Task: estimate the r²SCAN result for VWSi4 [C2/m].
Answer: atomic volume 13 Å³/atom

Task: estimate the PET-OMat-S+D3(BJ) (machine-learned potential) result for BaTi2O5 [C2].
Answer: atomic volume 13 Å³/atom
When BaTi2O5 (C2) is measured, the volume is 12.70 Å³/atom (293 K, diffraction).

Q: What does LDA give for trigonal MgCd₂F₆ [#164]?
A: The atomic volume is 12 Å³/atom.

Q: What does GGA-PBE give for cubic AlNiRhRu [#216] (remark: doubtful)?
A: The atomic volume is 13 Å³/atom.